First-principles data

Calculations on ordered In$_{0.5}$Ga$_{0.5}$Al$_{2}$Bi$_{2}$P in Cm, #8 with r²SCAN+D3(BJ) yield an energy of formation of -0.11 eV per atom.
Calculations on Nb$_{2}$ZrSe$_{6}$ in C2/m, #12 with r²SCAN+D3(BJ) yield a volume of 23.6 Å³ per atom.
Calculations on CaFeSi$_{2}$O$_{6}$ hedenbergite (spin-polarized, FM) with PBEsol+U yield a net moment of 0.40 μB per atom.
With revTPSS, we obtain for Ag$_{2}$ScAlSTe$_{3}$ in P1, #1 a calculated smallest direct gap of 1.708 eV.
Calculations on MgCo4Zn3 in P4/mmm with r²SCAN yield a lattice constant a of 3.595 Å, a lattice constant c of 7.783 Å, a density of 7.529 g/cm³ and a mean distance to the nearest neighbour of 2.542 Å.
With SevenNet-0 (machine-learned potential), we obtain for NbRuCo$_{2}$ in I4/mmm, #139 (remark: doubtful: it relaxed to a cell whose proportions differ from the given one's by over 8%) a volume of 13.0 Å³ per atom.
Calculations on Zr$_{2}$TiPt$_{4}$Si$_{4}$ in Immm, #71 (uniaxial [010] strain of +2.4%) with MACE-MPA-0 (machine-learned potential) yield a volume of 16.3 Å³ per atom.
With PBEsol, we obtain for Mn$_{4}$Co$_{8}$ZnIn$_{3}$ in Pm-3m, #221 (-0.5% (110) biaxial strain) a net moment of 1.02 μB per atom.
Calculations on WNi$_{3}$ in P4/mmm, #123 with r²SCAN yield a volume of 11.9 Å³ per atom.
Calculations on MnFeCo2Ni4 in Pmm2 (-1.5% biaxial strain in the (001) plane) with LDA yield a net moment of 1.37 μB per atom.
With SCAN+rVV10, we obtain for Cr$_{5}$Ir in P4/mmm, #123 (under 4 GPa) (remark: doubtful) a density of states within about 0.2 eV of the Fermi level of 0.611 states/eV per atom, a spin polarisation near the Fermi level of 67.53 % and a largest spin moment on one atom of 2.320 μB.
With AM05, we obtain for RhCu$_{3}$ in I4/mmm, #139 a density of states within about 0.2 eV of the Fermi level of 0.697 states/eV per atom and a mean Fermi velocity of 2.199 10⁵ m/s.
With HSE06, we obtain for MnCoB$_{2}$ in Pmc2$_{1}$, #26 (under 6 GPa) (remark: doubtful: the cell isn't fully relaxed) a density of states within about 0.4 eV of the Fermi level of 0.238 states/eV per atom, a spin polarisation near the Fermi level of -15.46 % and a largest spin moment on one atom of 3.325 μB.
Calculations on TlZnI$_{3}$ in C2/m, #12 with HSEsol yield a calculated band gap of 3.59 eV.
With PBEsol, we obtain for Ca$_{3}$ScPt$_{4}$ in P4/mmm, #123 a lattice constant a of 3.330 Å, a lattice constant c of 14.05 Å, a density of 10.07 g/cm³ and a mean distance to the nearest neighbour of 2.884 Å.
With SevenNet-l3i5 (machine-learned potential), we obtain for LiMn$_{3}$C in Pm-3m, #221 a shear modulus (Hill average) of 60.28 GPa, a Young's modulus (Hill average) of 163.0 GPa, an elastic constant C11 of 283.6 GPa, an elastic constant C12 of 133.1 GPa, an elastic constant C44 of 51.95 GPa and a Poisson's ratio (Hill average) of 0.352.
Calculations on ordered Mg$_{0.25}$Zn$_{0.75}$Po in P-43m, #215 with PBEsol yield a bulk modulus of 39 GPa.
With r²SCAN, we obtain for In$_{3}$Te$_{4}$ in C2/m, #12 a density of states within about 0.2 eV of the Fermi level of 0.270 states/eV per atom.
With HSE06, we obtain for HfO$_{2}$ in Pmn2$_{1}$, #31 (shear strain of +3.38% between the [100] and [010] directions) a calculated band gap of 5.48 eV. In experiments on unstrained HfO2 (phase not stated), the band gap is 5.5 eV.
With r²SCAN, we obtain for AgGaOS in P2$_{1}$/c, #14 a mean electron mass of 0.31 electron masses.
Calculations on V3Cr3Ge2 in R32 with MACE-MPA-0 (machine-learned potential) yield a shear modulus (Hill average) of 110.9 GPa, a Young's modulus (Hill average) of 280.8 GPa, an elastic constant C11 of 340.7 GPa, an elastic constant C12 of 121.8 GPa, an elastic constant C13 of 134.2 GPa and an elastic constant C33 of 337.8 GPa.
Calculations on Ag$_{7}$Zn$_{3}$ in C2/m, #12 (-1% (001) biaxial strain) with SOGGA11 yield a density of states within about 0.2 eV of the Fermi level of 0.249 states/eV per atom.
Calculations on cubic BaTiO3 in Pm-3m (at 12 GPa) with PBEsol yield a volume of 11.9 Å³ per atom. Experiment gives BaTiO3 (Pm-3m) at ambient pressure a volume of 12.89 Å³/atom (diffraction).
With PBEsol, we obtain for CoPd$_{2}$Ni$_{2}$ in I4mm, #107 a calculated band gap of 0.00 eV.
Calculations on Ag$_{2}$SnTe$_{3}$ in Cmc2$_{1}$, #36 with PBE0-1/3 yield a calculated smallest direct gap of 1.634 eV.
With MS-PBEl, we obtain for Mo$_{3}$CrAl$_{2}$C$_{2}$ in P3m1, #156 (shear strain of +2.25% between the [1-100] and [11-20] directions) a density of states within about 0.2 eV of the Fermi level of 0.569 states/eV per atom.
Calculations on HfCl$_{4}$ in P2/c, #13 (-2% (001) biaxial strain) with HSE06@PBE yield a calculated smallest direct gap of 5.385 eV.
With r²SCAN, we obtain for Ta$_{11}$Cr in Cmmm, #65 a density of states within about 0.4 eV of the Fermi level of 1.196 states/eV per atom.
Calculations on Li2HgSiS2Se2 in Ama2 with PBEsol+D3 (remark: doubtful) yield a hole mass (harmonic mean over directions) of 1.208 m_e.
Calculations on Pb$_{3}$Ge$_{2}$Sn in I-4m2, #119 with PBEsol (remark: without LO-TO splitting) yield a top optical phonon of 199 cm⁻¹.
Calculations on GeSi$_{5}$ in C222, #21 with GW (G₀W₀@HSE06) yield a calculated smallest direct gap of 1.253 eV.
With optB86b-vdW, we obtain for Ta2CrOs in P4/mmm an energy of formation of -0.29 eV per atom.